Calculated properties

According to mBJ, CaC2 (P42/mnm) has a theoretical band gap of 3.16 eV. At the DFT (PBEsol) level, Cd5ZnS6 (P3m1) (remark: without LO-TO splitting) shows a top optical phonon of 323 cm-1. According to rVV10, C6N4 (P21/c) has a lowest optical phonon at the zone centre (negative if imaginary) of 41.04 cm⁻¹. At the DFT (PBEsol) level, ZrSi3C4 (P-4m2) shows a mean electron mass of 0.49 m_e. At the DFT-LDA level, Nb5Mo (Cmmm) shows a volume of 16.7 Å³/atom. At the r2SCAN meta-GGA level, BeAg2GeTe3Se (P1) (ε_biax = +3% in the (001) plane, all other strains zero) shows a lowest optical phonon at the zone centre (negative if imaginary) of 30.17 cm⁻¹. At the HSE06 hybrid DFT level, Hf3TaO (Pm-3m) (ε_[110] = +1.5%, uniaxial) (remark: without LO-TO splitting) shows a top optical phonon of 492 cm-1. According to MACE-MPA-0 (machine-learned potential), Pd2Tl3 (P-3m1) has a volume of 23.3 Å³/atom. At the PET-OMAD-S (machine-learned potential) level, InGa2Sn (Fm-3m) (remark: without LO-TO splitting) shows a top optical phonon of 103 cm-1. According to r2SCAN meta-GGA, Ga4As2PSb (I-4) has an energy of formation of -0.39 eV/atom. At the PET-OMAD-S (machine-learned potential) level, Pb4CdSTe4 (R-3m) (-0.8% (0001) biaxial strain) shows an energy relative to the unstrained cell of 0.713 meV/atom and a mean in-plane stress, positive in tension of -0.497 GPa. At the r2SCAN meta-GGA level, CuAlSe2 (P3m1) (remark: without LO-TO splitting) shows a top optical phonon of 429 cm-1. According to DFT (PBEsol), Mg2Ni4AsP3 (Amm2) has a density of 5.504 g/cm³, a mean distance to the nearest neighbour of 2.352 Å, a lattice constant a of 5.659 Å, a lattice constant b of 5.352 Å, a lattice constant c of 8.988 Å and a mean distance from P to its 5 nearest neighbours of 2.218 Å. According to r2SCAN meta-GGA, MnRh2Al3 (P4/mmm) (+3% (110) biaxial strain) has a net moment of 0.47 μB/atom. According to sX-LDA, K2RbTlI4 (P2/m) has a theoretical band gap of 3.79 eV. According to PET-OMat-S (machine-learned potential), ScNbMoGa (P4mm) (-0.5% (110) biaxial strain) (remark: without LO-TO splitting) has a top optical phonon of 255 cm-1. At the DFT-LDA level, RbLiO2 (P63/mmc) shows a theoretical smallest direct gap of 1.481 eV. At the QSGW level, LiYPdGe (F-43m) shows a theoretical band gap of 0.71 eV. According to HSE06 hybrid DFT, Mg5S2Se3 (Imm2) has a theoretical smallest direct gap of 3.742 eV. At the DFT (PBEsol) level, AuPd2 (Immm) (remark: without LO-TO splitting) shows a top optical phonon of 182 cm-1. At the HSE12 level, WTi3C4 (P-6m2) shows a theoretical band gap of 0.00 eV. According to mBEEF, In2Sc3N5 (C2/m) (fixed Y2Sc3N5 cell) has a theoretical smallest direct gap of 1.835 eV. At the PET-OMat-S (machine-learned potential) level, Sr2SnSe3 (P-3m1) shows an elastic constant C44 of 35.05 GPa, a Poisson's ratio (Hill average) of 0.246, a longitudinal speed of sound in a polycrystal of 4.005 km/s, a transverse speed of sound in a polycrystal of 2.323 km/s and an elastic Debye temperature of 245.8 K. According to GW (G0W0@r²SCAN), PbHg4Te5 (Imm2) has a theoretical smallest direct gap of 1.055 eV. According to CHGNet 0.3.0 (machine-learned potential), ZnO (shear strain of +5.4% between the [1-100] and [11-20] directions) has an energy relative to the unstrained cell of 3.659 meV/atom and a shear stress of 1.812 GPa. According to MACE-MPA-0 (machine-learned potential), PdAgN2 (R-3m) has an elastic constant C44 of 35.14 GPa, a Poisson's ratio (Hill average) of 0.357, a longitudinal speed of sound in a polycrystal of 5.008 km/s, a transverse speed of sound in a polycrystal of 2.363 km/s and an elastic Debye temperature of 335.2 K. According to DFT-LDA, ScZrSnN (P-6m2) has a density of states within about 0.2 eV of the Fermi level of 0.367 states/eV per atom. At the r2SCAN meta-GGA level, YScCu2 (Fm-3m) shows a density of states within about 0.2 eV of the Fermi level of 0.594 states/eV per atom, a mean Fermi velocity of 4.942 10⁵ m/s, a Drude plasma energy (mean over directions) of 5.034 eV and a resistivity times mean free path, ρλ (mean over directions) of 11.04 10⁻¹⁶ Ω m². At the DFT (PBEsol) level, La2Ru2GeSi (P4mm) shows an elastic constant C33 of 92.19 GPa, an elastic constant C44 of 20.41 GPa, a Drude plasma energy (mean over directions) of 3.428 eV, a Drude plasma energy (in the basal plane) of 3.202 eV, a Drude plasma energy (along c) of 3.839 eV and a resistivity times mean free path, ρλ (mean over directions) of 15.19 10⁻¹⁶ Ω m². At the SG4 level, SnHfO3 (R3m) shows a mean electron mass of 0.37 m_e. At the PET-OMAD-S (machine-learned potential) level, SrTl (Pm-3m) shows a volume of 32.7 Å³/atom. As measured, SrTl (Pm-3m) has a volume of 32.92 Å³/atom (diffraction). At the DD-r²SCANH level, Zn4SeTe3 (P3m1) shows a theoretical band gap of 1.87 eV.